Computed values

monoclinic ordered GaP0.4As0.6 (space group Cm), at 6 GPa by r2SCAN+rVV10 → V/N 20 Å³ per atom
tetragonal InCuSiTe4 (space group I-4) by DFT-LDA (remark: doubtful: it includes the strain energy of another functional's geometry) → E_f -0.1 eV atom⁻¹
trigonal In3PBi2 (space group P3m1) by rMS-RPBEl → V/N 35 Å³ per atom
monoclinic BiSrBO4 (space group C2/m) by TM → directional harmonic mean hole mass ⟨1/m_h*⟩⁻¹ 4.097 mₑ
monoclinic CuRhTi (space group C2/c) by HSE06 hybrid DFT → min. optical phonon freq. at Γ (imag. as negative) 65.47 cm^-1
tetragonal ZnBaGe3 (space group I4mm) by r2SCAN meta-GGA → bulk resistivity at room temperature 20 micro-ohm cm
rhombohedral ordered Si0.3Ge0.7 (space group R3m), -2% biaxial strain in the (0001) plane by PET-OMat-S (machine-learned potential) → strain energy per atom 9.622 meV/atom, ⟨σ_∥⟩ (tension positive) -3.492 GPa
tetragonal MnCs2Cl4Br2 (space group I4/mmm) by DFT (PBEsol) → E_f -1.5 eV atom⁻¹
TaMoN2 (space group Pmn21) by rMS-RPBEl → D(E) averaged from about 0.2 eV below to about 0.2 eV above E_F 0.511 states/eV per atom
tetragonal ZnTiSc2N (space group P4/mmm) by r2SCAN meta-GGA → D(E) averaged from about 0.4 eV below to about 0.4 eV above E_F 0.501 states/eV per atom
orthorhombic CaS2 (calcium disulfide) (space group Immm), on the lattice of BaS2 by LC-ωPBE → theoretical band gap 6.9 eV
monoclinic PbSe2O6 (space group P2_1/c) by SCAN+rVV10 → E_f -0.9 eV atom⁻¹
Cd4ZnS5 (space group I-4m2) by HSE06 hybrid DFT → E_f -0.8 eV atom⁻¹
tetragonal ordered CuGa0.5Al0.5S2 (space group I-4) by WC → V/N 18 Å³ per atom
Ge2As2Te5 (space group P-3m1) by DFT-LDA → min. optical phonon freq. at Γ (imag. as negative) -49.74 cm^-1
tetragonal AlHfSc (space group P4/nmm) by r2SCAN meta-GGA → D(E) averaged from about 0.2 eV below to about 0.2 eV above E_F 0.846 states/eV per atom, ħω_p (directional average) 2.805 eV, Drude ħω_p (ab-plane component) 3.048 eV, c-axis Drude plasma frequency 2.243 eV, bulk resistivity × MFP, directional mean 18.36 10⁻¹⁶ Ω m², basal-plane ρλ 16.33 10⁻¹⁶ Ω m²
tetragonal Mo3Ta4 (space group I4/mmm) by EAM (force field) → min. optical phonon freq. at Γ (imag. as negative) 67.98 cm^-1
cubic AlPtNb (space group F-43m) by HSE06 hybrid DFT (remark: doubtful) → theoretical band gap 0.7 eV
tetragonal AlAuNi2 (space group P4/mmm) by DFT (PBEsol) → min. optical phonon freq. at Γ (imag. as negative) 126.5 cm^-1
rhombohedral BaPbO3 (barium plumbate) (space group R3m) by DFT-LDA → V/N 15 Å³ per atom; vs measured: BaPbO3 (C2/m): volume 15.47 Å³/atom (diffraction)
orthorhombic MnCu2GeS2Te2 (space group Fmm2) by r2SCAN meta-GGA → E_f -0.4 eV atom⁻¹
monoclinic ordered Cs0.5K0.5BiO2 (space group C2) by HLE16 → directional harmonic mean hole mass ⟨1/m_h*⟩⁻¹ 2.700 mₑ
tetragonal CuLaSb (space group I4_1md), on the lattice of LaPtSb by HSE06 hybrid DFT → theoretical band gap 0.0 eV
TiNbCu3Al (space group Amm2) by HSE06 hybrid DFT → D(E) averaged from about 0.2 eV below to about 0.2 eV above E_F 0.397 states/eV per atom
monoclinic InNaRb2I2Cl2 (space group P2/m) by HSEsol → conduction-band effective mass 0.60 mₑ
rhombohedral ordered InAs0.8Sb0.2 (space group R3m), +1.5% uniaxial strain along [11-20] by PET-MAD-S 1.6 (machine-learned potential) (remark: without LO-TO splitting) → top zone-centre optical mode 223 cm^-1
t-hafnium dioxide, +1.5% uniaxial strain along [001] by r2SCAN meta-GGA (remark: without LO-TO splitting) → top zone-centre optical mode 690 cm^-1; vs measured: unstrained HfO2 (monoclinic, P21/c): highest zone-centre phonon 774 cm⁻¹ (highest Raman-active mode, Raman spectroscopy)
cubic MoV4Zr (space group F-43m) by GAM → K_0 172 GPa
orthorhombic Al3Os2Mn (space group Cmmm) by HISS → D(E) averaged from about 0.4 eV below to about 0.4 eV above E_F 0.194 states/eV per atom, largest atomic spin magnetic moment 4.080 μ_B
BaRh3B2 (space group P6/mmm), +2% biaxial strain in the (0001) plane, other dimensions held by SevenNet-0 (machine-learned potential) → strain energy per atom 10.84 meV/atom, ⟨σ_∥⟩ (tension positive) 5.663 GPa
tetragonal AlLi2Ca3 (space group P4/mmm) by optB88-vdW (remark: doubtful: it includes the strain energy of another functional's geometry) → E_f -0.1 eV atom⁻¹
monoclinic InAl2RhMg2 (space group C2/m) by rev-vdW-DF2 (remark: doubtful: the cell and its end members may not have kept one structure) → ΔH_mix relative to Mg2RhAl3 (R-3m) and Mg2RhIn3 (R-3m) 23.20 meV/atom